Computed values

PBE run on Ge3Sn in P-4m2 finished: unit cell dimension a = 4.232 Å, unit-cell edge length c = 6.003 Å, crystallographic density D_x = 5.200 g/cm^3, average distance from each atom to its closest neighbor = 2.565 Å, smallest first-neighbour distance of germanium = 2.535 Å, largest Ge–ligand distance in the first coordination shell = 2.655 Å
PBEsol run on half-Heusler BiMgNi finished: mean density of states in a window of roughly ±0.2 eV centred on E_F = 0.479 states/eV per atom, average Fermi velocity = 6.818 10⁵ m/s
rev-vdW-DF2 run on α-tin(II) sulfide, +1.5% biaxial strain in the (100) plane finished: unit cell dimension a = 11.22 Å, cell parameter along the b axis = 4.084 Å, unit-cell edge length c = 4.382 Å, crystallographic density D_x = 4.988 g/cm^3, average distance from each atom to its closest neighbor = 2.651 Å, smallest first-neighbour distance of tin = 2.651 Å [measured: SnS (Pnma): a = 11.19, b = 3.98, c = 4.33 Å (295 K, synchrotron powder XRD, on the paper's own axes); unstrained SnS (GeS type, Pnma): density 5.19 g/cm³ (X-ray density, X-ray diffraction)]
MACE-MPA-0 (machine-learned potential) run on GaAl in R-3m finished: polycrystalline shear modulus in the Voigt-Reuss-Hill approximation = 16.47 GPa, Hill Young's modulus E_H = 45.86 GPa, structural energy difference relative to the Aem2 form = -54.47 meV/atom, Poisson's ratio ν_H in the Hill approximation = 0.392, polycrystalline longitudinal elastic wave velocity v_l = 4.477 km/s, polycrystalline shear wave velocity = 1.885 km/s
PBEsol run on Ta2W2MoN5 in P3m1, +2.4% biaxial strain in the (0001) plane finished: half-trace of the in-plane stress tensor (compression negative) = 15.67 GPa
PBEsol run on Mn6SnGeC2 in P4/mmm finished: mean density of states in a window of roughly ±0.2 eV centred on E_F = 0.725 states/eV per atom, near-E_F spin polarization = -39.46 %, largest single-site spin moment (m_max) = 1.066 Bohr magnetons
LDA run on TaMnRuAl in F-43m finished: total magnetic moment per atom = 0.2 Bohr magnetons per atom
PET-OMAD-S (machine-learned potential) run on WMoTe4, sheet, +1% biaxial strain in its plane finished: elastic strain energy = 2.163 meV/atom, average in-plane stress (tensile positive) = 0.947 N/m